Simulation summary

Calculations on NdLaNa$_2$O$_4$ (space group I-4m2, No. 119) (+2% uniaxial strain along [110]) with PBEsol (remark: doubtful: the cells may be in different spin or electronic states, so their differences needn't come from the stated change) yield a computed band gap of 0.5 eV.
Calculations on ordered CsCd$_{0.5}$Hg$_{0.5}$F$_3$ (space group Fm-3m, No. 225) with PBE+SOC yield a computed band gap of 2.0 eV.
With PBEsol, we obtain for Re$_2$Hf (space group P6$_3$/mmc, No. 194) (-0.75% biaxial strain in the (0001) plane) a volume per atom of 17 Å³ per atom.
Calculations on ordered Ba$_{0.5}$Ca$_{0.5}$Mg$_2$As$_2$ (space group P2/m, No. 10) (-2.4% biaxial strain in the (001) plane) with PET-OMAD-S (machine-learned potential) yield a volume per atom of 24 Å³ per atom.
With MACE-MPA-0 (machine-learned potential), we obtain for B2 RuHf (remark: without LO-TO splitting) an ω$_{max}$(Γ) of 146 cm^-1.
With PBEsol, we obtain for a sheet of PtSe2 a CBM depth below vacuum of 4.5 eV.
As measured, Si3N4 (P63/m) has a volume of 10.42 Å³/atom (diffraction). Calculations on γ-Si3N4 (space group Fd-3m) with GFN1-xTB (tight binding) yield a volume per atom of 9 Å³ per atom.
With LDA, we obtain for MnCrP$_2$S$_6$ (space group C2, No. 5) (+1.5% biaxial strain in the (001) plane, other dimensions held) (remark: doubtful: the average over energy may be far from the value at the Fermi level itself, and can even change the other way) a N(E) within ~0.2 eV of E$_F$ of 0.232 states/eV per atom and a spin polarization around the Fermi energy of -82.32 %.
With PBE, we obtain for SnIn$_2$Ag$_4$Sb (space group Pmm2, No. 25) (at 1.5 GPa) a N(E) within ~0.2 eV of E$_F$ of 0.385 states/eV per atom.
Calculations on WTiMo2Te8 (space group Cm) (+1% biaxial strain in the (100) plane) with rev-vdW-DF2 yield an a of 28.11 Å, a cell parameter along the b axis of 3.605 Å, a lattice parameter c of 6.277 Å, a density ρ of 7.736 g/cc, a mean distance to the closest neighbouring atom of 2.744 Å and a minimum first-shell coordination distance d$_{min}$ of W of 2.747 Å.
Calculations on Ba2CoSi2O7 (space group P-421m) with PBE yield a maximum local spin moment of 2.697 μ_B.
Calculations on ordered Hf$_{0.5}$Zr$_{0.5}$O$_2$ (space group P4/mmm, No. 123) with GW (G0W0 from PBE) yield a computed direct gap E$_g$,dir of 4.882 eV.